* WBO3 (space group R-3c), temperature: 300: r2SCAN+U four-phonon contribution to the total scattering rate of heat-carrying phonons at 300 K (BTE, r2SCAN+U) 3.0 %, Λ50 (r2SCAN+U phonon BTE, 300 K) 94.0 nm
* Hf4Te3Se3S2 (space group P3m1), temperature: 300, bands: hse06, doping: 20: Boltzmann transport at a constant relaxation time (r2SCAN's bands fitted to HSE06's, with spin-orbit coupling) CRTA Seebeck coefficient α at a p-type carrier density of 10²⁰ cm⁻³ and 300 K 60 μV K⁻¹, hole conductivity effective mass m*c (p = 10²⁰ cm⁻³, T = 300 K) 0.26 m₀, Fermi surface complexity factor at 300 K for a hole concentration of 10²⁰ cm⁻³ 2.1, maximum p-type power factor at 300 K (τ = 10 fs) 7.0 μW/(cm K²), best-axis power factor S²σ at optimal hole doping at 300 K for a relaxation time of 10 fs 10.6 μW/(cm K²), p-type PF_best/PF_worst at 300 K and the optimal doping for the best axis 433.5
* PtCu3 (space group Pm-3m): DFT (r2SCAN) shear modulus G 61 GPa, Young modulus 166 GPa
* Li2TiS3 (space group C2/m): DFT (r2SCAN) average volume per atom 16.4 Å³ per atom
* Mg15Ti2O14NF4 (space group P2/m): DFT (r2SCAN) photon-energy span of the optically clear window above the lowest-lying plasmon mode 0.20 eV, photon-energy span of the hyperbolic band 0.84 eV, metric chroma (C*) 11, L* colour parameter 35, a* value 7, b* value 8
* ScHfB4 (space group C2/m): DFT (r2SCAN) r2SCAN resistivity of a square wire of width 8 nm at 300 K 21.8 μΩ cm
* RuZn5 (space group Immm): DFT (r2SCAN) calculated bandgap 0.00 eV
* MgInGaSnN4 (space group Pc), (210) surface plane: DFT (r2SCAN) E_surf 1.69 J/m²
* LiCa3Ni8O16 (space group P1), (10-1) surface plane: DFT (r2SCAN) E_surf 1.44 J/m²
* Co3Ge7 (space group Im-3m): DFT (r2SCAN) net magnetization 0.00 μB/atom
* Mg3Hf2N4 (space group R-3m): DFT (r2SCAN) formation energy per atom -1.43 eV/atom
* Cd8Te7Se (space group F-43m): strained cells' levels (r2SCAN, without spin-orbit coupling) valence-band deformation potential 2.0 eV
* Al10Si2O19 (space group Pm): DFT (r2SCAN) average volume per atom 11.2 Å³ per atom
* Sr3Hg3Sb4 (space group I-43d), temperature: 300: derived from AMSET without the carriers' screening of phonons (r2SCAN's bands fitted to HSE06's, with spin-orbit coupling), and from the phonons' Boltzmann equation (r2SCAN) peak n-type ZT at 300 K with the calculated lattice thermal conductivity 1.36
* RhIr2 (space group C2/m): hybrid DFT (HSE06) average volume per atom 13.8 Å³ per atom
* BeSiSb2 (space group Pmma): DFT (r2SCAN) average volume per atom 24.4 Å³ per atom
* Pb2WO5 (space group C2/m), (11-1) surface plane: r2SCAN+U ionization energy 5.72 eV
* NaZn2Cr2O10H3 (space group C2/m): hybrid DFT (HSE06) calculated bandgap 3.64 eV
* CaTa2O6 (space group P-3): DFT (r2SCAN) average volume per atom 13.3 Å³ per atom [experimental value: CaTa2O6 (Pnma): volume = 12.41 Å³/atom (diffraction)]
* Zr8Re (space group C2/m), (111) surface plane: DFT (r2SCAN) (remark: perhaps lowered by a distortion) E_surf 1.66 J/m²
* CsBa2SiO4F (space group I4/mcm), (110) surface plane: DFT (r2SCAN) E_surf 0.62 J/m²
* Rb3KAu3Br (space group R-3m), carriers: holes: a thermal average over PBEsol's bands (fitted to HSE06's) hole transport effective mass m*σ from HSE06 bands 0.241 m₀
* Ti2CuSn4 (space group P4/mbm): DFT (r2SCAN) mass per unit volume 7.21 g/cc, decomposition energy (negative if stable) 83 meV per atom, E_coh 3.89 eV/atom, N(EF) 0.31 per eV per atom
* orthorhombic Gd2TiO5, (210) surface plane: DFT (r2SCAN) E_surf 0.87 J/m²
* CaPtTe2Cl2 (space group P-3m1): hybrid DFT (HSE06) n-type DOS effective mass md* at the HSE06 level 4.64 m₀, Nv*K* (electrons, HSE06) 24.9, me* (HSE06, lightest direction) 0.36 m₀, me* (HSE06, heaviest direction) 35.17 m₀, minimum vertical separation between the two lowest conduction bands near the CBM (HSE06) 0.54 eV, assured Fermi surface complexity factor for electrons from HSE06 13.7
* CuPdO2 (space group Pmna): r2SCAN+U formation energy per atom -0.75 eV/atom
* LiHoMgWN4 (space group Pc): PBEsol, for one domain at 0 K unsigned longitudinal piezoelectric modulus d in the c direction 46.2 pC/N
* OsIrAlSi3 (space group Aea2): DD-r2SCANH with spin-orbit coupling Eg^dir − Eg (DD-r2SCANH) 0.22 eV
* ZnInAlGeN4 (space group I-4), temperature: 600, bands: hse06, doping: 21: Boltzmann transport at a constant relaxation time (r2SCAN's bands fitted to HSE06's, with spin-orbit coupling) maximum p-type power factor at 600 K (τ = 10 fs) 57.5 μW/(cm K²), best-axis power factor S²σ at optimal hole doping at 600 K for a relaxation time of 10 fs 59.9 μW/(cm K²), p-type PF_best/PF_worst at 600 K and the optimal doping for the best axis 1.1
* TaRe2Al (space group Fm-3m): DFT (r2SCAN) formation energy per atom -0.29 eV/atom
* NaAg5Si3O9 (space group P2_1/c), temperature: 300: Boltzmann equation in r2SCAN mean relative phonon linewidth at 300 K (r2SCAN) 7.7 %, r2SCAN coherence fraction κC/(κP + κC) at 300 K 72 %
* YCuO3 (space group Pnma): r2SCAN+U bulk modulus K 141 GPa